Calculated properties

CuMgBaAs2 (I-4m2) by hybrid DFT (HSE06) (remark: doubtful: it relaxed to a cell whose proportions differ from the given one's by over 8%) → calculated electronic band gap 0.00 eV
B4NAs2Sb (I-42m), 0.5 GPa by N12-SX → calculated electronic band gap 1.82 eV
CdLiCs2F6 (I4/mmm) by SevenNet-0 (machine-learned potential) → bulk modulus B 28 GPa
3C-SiC (F-43m) by DFT-PBEsol → G_VRH 187.1 GPa, Young's modulus (Voigt–Reuss–Hill average) 437.8 GPa, relative energy vs. the P63mc polymorph 1.37 meV atom⁻¹, Voigt-Reuss-Hill Poisson ratio ν_VRH 0.170, Vickers hardness predicted by an empirical model 28.25 GPa; vs experiment: shear modulus 168 GPa (β, ZnS type), Young's modulus 440 GPa (polycrystal, CVD, over 99.99% dense), Poisson's ratio 0.192 (β, ZnS type), microindentation hardness 25.5 GPa (β)
NbHf3CN3 (Pmm2) by DFT-PBEsol (remark: without LO-TO splitting) → highest phonon wavenumber at q = 0 (without LO–TO splitting) 639 cm-1
ZrSr6O8 (Fm-3m), [111] axis strained uniaxially by +1.5% by DFT-PBEsol → wavenumber of the lowest-lying optical phonon at the Brillouin zone centre (negative if imaginary) 64.22 cm-1, average ε_∞ 3.683, polarization-averaged long-wavelength refractive index 1.919, Δn (n_e − n_o) 0.008
K3HF2 (Immm) by DFT (r2SCAN) → static dielectric constant κ 6.0
hcp Au by DFT (r2SCAN) (remark: without LO-TO splitting) → highest phonon wavenumber at q = 0 (without LO–TO splitting) 134 cm-1
Y2AlInI8 (P-1) by r²SCAN+SOC (remark: doubtful: it includes the strain energy of another functional's geometry) → ΔH_f -1.29 eV atom⁻¹
Ba2Sb (Fm-3m) by DFT (r2SCAN) → mean atomic volume 46.8 Å3/atom
ErMg2 (I4_1/amd) by hybrid DFT (HSE06) → density of electronic states g(E) within roughly 0.4 eV on either side of the Fermi level 0.778 states/eV per atom, spin polarisation in the vicinity of the Fermi level 19.71 %, largest local magnetic moment (spin contribution) 3.181 μB; vs experiment: ErMg2 (P63/mmc): ordered moment 7.6 μB (for Er, 3.7 K, neutron powder diffraction)
Rb2AsAgCl6 (Fm-3m), on the lattice of Rb2ScAgCl6 by DFT-PBEsol (remark: without LO-TO splitting) → highest phonon wavenumber at q = 0 (without LO–TO splitting) 275 cm-1
Mg2STe (R3m) by AM05 → mean atomic volume 28.5 Å3/atom
Al4Ir5Ge (P4/mmm), [110] axis strained uniaxially by +1% by hybrid DFT (HSE06) → calculated electronic band gap 0.00 eV
LaGa6Zn (P4/mmm) by PET-MAD-S 1.6 (machine-learned potential) → elastic constant C44 43.73 GPa, Voigt-Reuss-Hill Poisson ratio ν_VRH 0.339
Bi3Rh4Nb4Sb (P-43m) by DFT-PBEsol → density of electronic states g(E) within roughly 0.4 eV on either side of the Fermi level 1.059 states/eV per atom, spin polarisation in the vicinity of the Fermi level 29.16 %, G_VRH 36.17 GPa, Young's modulus (Voigt–Reuss–Hill average) 100.5 GPa, largest normal-mode wavenumber at the simulation cell's Brillouin-zone center 217.2 cm-1, largest local magnetic moment (spin contribution) 1.039 μB
IrBaGe3 (I4mm) by DFT-PBEsol → ρλ along the c-axis 15.32 10⁻¹⁶ Ω m²
AlMoO4 (Cmmm) by PBEsol+DMFT → largest long-lived d-shell local moment in the paramagnetic state 0.151 μB, largest equal-time local magnetic moment of any d shell 1.579 μB, quasi-particle mass in units of the bare band mass 1.151
RuLaSrBaO6 (R3), [11-20] axis strained uniaxially by +3% by DFT-PBEsol (remark: not the ground state) → largest local magnetic moment (spin contribution) 1.668 μB, E_strained − E_unstrained 4.700 meV atom⁻¹, uniaxial stress σ (positive in tension) 3.566 GPa
Mn3Si (Pm-3n) by WC (remark: doubtful: it includes the strain energy of another functional's geometry) → ΔH_f -0.30 eV atom⁻¹; vs experiment: Mn3Si (Fm-3m): formation enthalpy -137 kJ/mol (298 K)
ZrHfBa2O6 (Fm-3m), (001) plane strained biaxially by -2% by BEEF-vdW → wavenumber of the lowest-lying optical phonon at the Brillouin zone centre (negative if imaginary) -77.75 cm-1
MgCd4Se3Te2 (R3m) by hybrid DFT (HSE06) → calculated minimum direct band gap 1.193 eV, harmonic mean of the directional hole effective masses 0.316 m_e
hexagonal TaB2, [11-20] axis strained uniaxially by -3% by MS2 → calculated electronic band gap 0.00 eV; vs experiment: unstrained TaB2 (P6/mmm): band gap 0 eV (metallic, no gap)
Al2ZnTa (I-4m2) by optPBE-vdW → mean atomic volume 16.0 Å3/atom